Calculated properties

Within HSE, orthorhombic barium indate is found to have a calculated energy band gap of 2.2 eV. When Ba2In2O5 (Ima2) is measured, the optical gap is 2.94 eV (at an unstated temperature, by diffuse reflectance spectroscopy, on a polycrystal). Within HSE, barium metasilicate [Pna2₁, #33] is found to have a calculated energy band gap of 6.3 eV. Within r²SCAN+rVV10, lead hafnate [Cmcm, #63] is found to have a calculated energy band gap of 2.8 eV. When PbHfO3 (perovskite, Pbam) is measured, the band gap is 3.4 eV (optical measurement). nickel titanium oxide [Imm2, #44] was studied in r²SCAN+U, where its calculated energy band gap equals 2.4 eV. Ti₃VS₄ [P-3m1, #164] was studied in r²SCAN+D4, where its calculated energy band gap equals 0.0 eV. potassium hydrogen selenite [P-1, #2] was studied in HSE, where its calculated energy band gap equals 5.0 eV. rubidium uranate [I4/mmm, #139] was studied in r²SCAN, where its calculated energy band gap equals 2.2 eV. Within r²SCAN, Ta₄CoOs₃ [Im-3m, #229] is found to have a calculated energy band gap of 0.0 eV. MgRuSn₄ [I4/mcm, #140] was studied in r²SCAN+rVV10, where its calculated energy band gap equals 0.0 eV. MgSb2As2 [P21/c] was studied in r²SCAN, where its calculated energy band gap equals 0.5 eV. Within HSE, Rb₃Pt₂Sc₃S₁₀ [Cm, #8] is found to have a calculated energy band gap of 2.2 eV. Within HSEsol, K₂SbCl₆ [P-1, #2] is found to have a calculated energy band gap of 1.1 eV. Within r²SCAN, Ti₃BN [Cmcm, #63] is found to have a calculated energy band gap of 0.0 eV. Na₂Zn₃O₄ [C2/m, #12] was studied in HSE, where its calculated energy band gap equals 2.6 eV. Within HSE, Ge2SeS [Pmc21] is found to have a calculated energy band gap of 1.6 eV. As measured, Ge2SeS (alloy, Pnma) has a band gap of 1.38 eV (polarised absorption and photoreflectance). Within r²SCAN, YCu₃Te₃ [R-3, #148] is found to have a calculated energy band gap of 0.9 eV. When YCu3Te3 (trigonal, P-3) is measured, the band gap is 0.72 eV (thermal gap from conductivity). Mn₂Ge₃O₈ [C2/m, #12] was studied in r²SCAN+U+rVV10, where its calculated energy band gap equals 2.3 eV. TlCuFe₂S₄ [Fmm2, #42] was studied in HSE06+D3, where its calculated energy band gap equals 2.0 eV. Within HSEsol, CsNaHgCl₄ [I-4, #82] is found to have a calculated energy band gap of 4.6 eV. Within HSEsol, KAg₂I₃ [R3m, #160] is found to have a calculated energy band gap of 1.4 eV. La₂NCl₃ [P4₂/mcm, #132] was studied in r²SCAN+rVV10, where its calculated energy band gap equals 2.9 eV. Cs2PdBr5 [P4/mmm] was studied in HSEsol, where its calculated energy band gap equals 1.0 eV. Fe₄GaN₅ [I-4, #82] was studied in r²SCAN, where its calculated energy band gap equals 0.8 eV. TiOSe [P2₁3, #198] was studied in HSE, where its calculated energy band gap equals 1.9 eV.